Computed values

Experiment gives Ru2Si3 (P-4c2) a volume of 13.47 Å³/atom (diffraction). Ru2Si3 in Pca2_1 was studied in r2SCAN meta-GGA, where its volume equals 14 Å³ per atom.
LiLu2CuSe4 in Pm was studied in r2SCAN+rVV10, where its volume equals 23 Å³ per atom.
Within r2SCAN+rVV10, La3BiN in P6_3/mmc is found to have a volume of 26 Å³ per atom.
Within r2SCAN meta-GGA, Ni2Ir in Cmcm is found to have a volume of 12 Å³ per atom.
In the lab, V8O15 (P-1) shows a volume of 9.90 Å³/atom (diffraction). Within r2SCAN meta-GGA, V8O15 in C2/m is found to have a volume of 11 Å³ per atom.
In experiments on CeSi (Pnma), the volume is 24.42 Å³/atom (diffraction). CeSi in Pnma was studied in r2SCAN meta-GGA, where its volume equals 24 Å³ per atom.
Li2HfO3 in Immm was studied in r2SCAN meta-GGA, where its volume equals 10 Å³ per atom.
Zr2Cd3 in I4/mmm was studied in r2SCAN meta-GGA, where its volume equals 21 Å³ per atom.
K2Ba3Mg2H12 in R-3m was studied in r2SCAN meta-GGA, where its volume equals 16 Å³ per atom.
Within r2SCAN+rVV10, Ga2O3 in C2/m is found to have a volume of 10 Å³ per atom.
Within r2SCAN meta-GGA, Zn2InAl6As7Te2 in Cmc2_1 is found to have a volume of 25 Å³ per atom.
Within r2SCAN+rVV10, In3Se2S in Pnnm is found to have a volume of 25 Å³ per atom.
luzonite-type In3GaAs4 in P-43m was studied in r2SCAN+rVV10, where its volume equals 27 Å³ per atom.
YZrNbO6 in P2/c was studied in r2SCAN meta-GGA, where its volume equals 12 Å³ per atom.
In experiments on ThOS (P4/nmm), the volume is 17.62 Å³/atom (100 K, diffraction). ThOS in P2_13 was studied in r2SCAN+rVV10, where its volume equals 20 Å³ per atom.
Within r2SCAN+rVV10, Ag2SnF6 in P-31m is found to have a volume of 15 Å³ per atom.